Calculations on L12 VRh3 (-1.2% axial strain in the [001] direction) with hybrid DFT (HSE06) yield a D(E) averaged from about 0.2 eV below to about 0.2 eV above EF of 0.382 states/eV per atom, an average electron speed at the Fermi level of 6.543 10⁵ m/s, a strain energy Es of 2.029 meV/atom and a uniaxial stress (tension positive) of -4.151 GPa. With PET-OMat-S (machine-learned potential), we obtain for HfTi3Pd2 (space group P4mm) a C44 of 71.43 GPa, a ν_VRH of 0.332, a longitudinal sound speed in the polycrystalline material of 4.782 km s⁻¹, a polycrystalline shear wave velocity of 2.399 km s⁻¹ and a θD from elastic constants of 311.5 K. With LAK, we obtain for Hg2AgInSe4 (space group #121) a formation energy of -0.3 eV atom⁻¹. Calculations on Ga3NPSb (space group #156) (at 2 GPa) with hybrid DFT (HSE06) yield a lowest zone-centre optic mode frequency (negative when imaginary) of 47.55 cm^-1. With DFT (PBEsol), we obtain for Y4AsP2Te (space group #65) (at the lattice parameters of Sc4AsP2Te) a D(E) averaged from about 0.2 eV below to about 0.2 eV above EF of 0.186 states/eV per atom. With hybrid DFT (HSE06), we obtain for Pb2HgZnS4 (space group #156) a formation energy of -0.4 eV atom⁻¹. Calculations on Ba2Y2LiAg3 (space group #107) with WC yield a D(E) averaged from about 0.4 eV below to about 0.4 eV above EF of 0.893 states/eV per atom. Calculations on beta-lead dioxide (space group #136) (biaxially strained by +1% in the (110) plane) with B3LYP yield an atomic volume of 15 Å3/atom. Measurements on unstrained PbO2 (P42/mnm) find a volume of 13.88 Å³/atom (diffraction). Calculations on CdPt5As (space group #123) with optB86b-vdW yield a D(E) averaged from about 0.2 eV below to about 0.2 eV above EF of 0.463 states/eV per atom. Calculations on Nb6Al2InC3 (space group #8) with DFT (r2SCAN) yield a mean bond length at the In site for 12-fold coordination of 3.030 Å and a mean bond length at the Al site for 12-fold coordination of 3.023 Å. With rev-vdW-DF2, we obtain for β-GaSe (space group P63/mmc) (at 0.5 GPa) a lowest zone-centre optic mode frequency (negative when imaginary) of 21.83 cm^-1, a mean κ_lat (T = 300 K) of 14.09 W m⁻¹ K⁻¹, a κL perpendicular to c at room temperature of 19.94 W m⁻¹ K⁻¹, a phonon thermal conductivity along the c-axis at room temperature of 2.385 W m⁻¹ K⁻¹ and a κl,avg (300 K, no isotope scattering) of 14.73 W m⁻¹ K⁻¹. As measured, GaSe (P-6m2) at ambient pressure has a thermal conductivity of 2 W/(m K) (single crystal, along c, 300 K, read from curves of Guseinov & Rasulov 1966). As measured, GaSe (phase not stated) at ambient pressure has a thermal conductivity of 9 W/(m K) (in the basal plane). With PET-MAD-S 1.6+D3(BJ) (machine-learned potential), we obtain for Sn3GeSi6 (space group #160) ([0001]–[11-20] shear strain: +2.25%) a lowest zone-centre optic mode frequency (negative when imaginary) of 39.66 cm^-1.